DFT results

Ir8Ni intermetallic (I4/mmm) was studied in PBEsol, where its reflectance at 589 nm equals 76.76 %, its refractive index at 589 nm equals 2.824 and its refractive index at 193 nm equals 0.940.

MoCr2C (Cmcm) (-1.5% uniaxial strain along [100]) was studied in PBEsol, where its volume equals 10.3 Å³/atom.

V2Au3Zn intermetallic (P4/mmm) was studied in PBEsol+DMFT, where its largest lasting moment of a d shell in the paramagnet equals 2.143 μB and its largest instantaneous moment of a d shell equals 2.731 μB.

the cesium thallium chloride Cs2TlCl5 (I4mm) was studied in HSE06, where its onset of strong absorption (10 per μm) equals 4.252 eV, its reflectance at 589 nm equals 6.509 %, its refractive index at 589 nm equals 1.685, its extinction coefficient at 589 nm equals 0.000, its refractive index at 193 nm equals 1.810 and its extinction coefficient at 193 nm equals 0.922.

Within LDA, the vanadium iron arsenide VFeAs2 (Pmc21) (spin-parallel state) is found to have a volume of 13.5 Å³/atom.

the yttrium germanide YGe (F-43m) was studied in r²SCAN, where its density of states within about 0.2 eV of the Fermi level equals 1.890 states/eV per atom, its mean Fermi velocity equals 1.814 10⁵ m/s and its energy relative to the Cmcm structure equals 1034 meV/atom.

Within PBEsol+SOC, Pd4In intermetallic (Imma) (in the Au4In lattice) is found to have a density of states within about 0.2 eV of the Fermi level of 0.963 states/eV per atom.

Ti6VAl5 intermetallic (P2/m) was studied in AM05, where its density of states within about 0.4 eV of the Fermi level equals 0.951 states/eV per atom.

Within PBEsol, BaMg2Si2O7 (C2/c) (uniaxial strain ε = -1% along [100]) is found to have a lowest optical phonon at the zone centre (negative if imaginary) of 58.95 cm⁻¹, a mean electronic relative permittivity of 2.951 and a long-wavelength refractive index (mean over directions) of 1.718.

Within HSE06, CrV2CN2 (I4/mmm) (in the CrNb2CN2 lattice) (remark: doubtful) is found to have a computed band gap of 0.00 eV.

FeTi2Si2 (Immm) was studied in r²SCAN, where its density of states within about 0.2 eV of the Fermi level equals 0.685 states/eV per atom, its shear modulus (Hill average) equals 113.1 GPa, its Young's modulus (Hill average) equals 281.2 GPa, its Poisson's ratio (Hill average) equals 0.243, its longitudinal speed of sound in a polycrystal equals 8.133 km/s and its transverse speed of sound in a polycrystal equals 4.739 km/s.

the strontium magnesium zinc fluoride SrMgZnF6 (P312) (-0.5% (0001) biaxial strain) was studied in PBEsol, where its computed smallest direct gap equals 5.354 eV.

NbPt6Ga intermetallic (P4/mmm) was studied in MS2, where its formation energy equals -0.61 eV/atom.

FeAg9Zn2 intermetallic (P4/mmm) (in the FePd9Zn2 lattice) was studied in PBEsol, where its net magnetic moment equals 0.25 μB/atom.

Within PET-OMat-S (machine-learned potential), Ti3Ga4 (Immm) (remark: without LO-TO splitting) is found to have a highest zone-center phonon frequency of 283 cm-1.

the cadmium tin sulfide CdSnS2 (Amm2) was studied in HSE06, where its computed band gap equals 0.00 eV.

Within HSE06+D3(BJ), the hafnium selenide HfSe3 (P21/m) (-3% (001) biaxial strain, out-of-plane dimension fixed) (remark: doubtful) is found to have a computed band gap of 0.38 eV. In the lab, unstrained HfSe3 (ZrSe3 type, P21/m) shows an optical gap of 1.02 eV (diffuse reflectance spectroscopy).

Within PET-OMat-S (machine-learned potential), the titanium cobalt germanide TiCo6Ge6 (P6/mmm) is found to have a volume of 13.0 Å³/atom.

YAsS (Pnma) was studied in PBEsol, where its lattice constant a equals 16.78 Å, its lattice constant b equals 3.777 Å, its lattice constant c equals 3.791 Å, its density equals 5.417 g/cm³ and its mean distance to the nearest neighbour equals 2.694 Å. Measurements on it find a = 16.889, b = 3.806, c = 3.841 Å (high-resolution synchrotron powder X-ray diffraction, on the paper's own axes).

Mn3Cu intermetallic (Pmmn) was studied in r²SCAN (remark: doubtful), where its density of states within about 0.2 eV of the Fermi level equals 0.726 states/eV per atom, its spin polarisation near the Fermi level equals -37.29 % and its largest spin moment on one atom equals 2.918 μB.

Y6C2N (C2/m) (-1.5% biaxial strain in the (010) plane) was studied in PBEsol, where its volume equals 21.0 Å³/atom.

Within r²SCAN, ordered AlAs0.8Sb0.2 (I-4) is found to have a formation energy of -0.54 eV/atom.

NiB2O4 (C2/c) (spins parallel) was studied in PBEsol, where its net magnetic moment equals 0.29 μB/atom.

tetragonal scheelite BiVO4 (I41/a) was studied in r²SCAN (remark: doubtful: two programs disagree under PBEsol), where its extinction coefficient at 589 nm equals 0.000.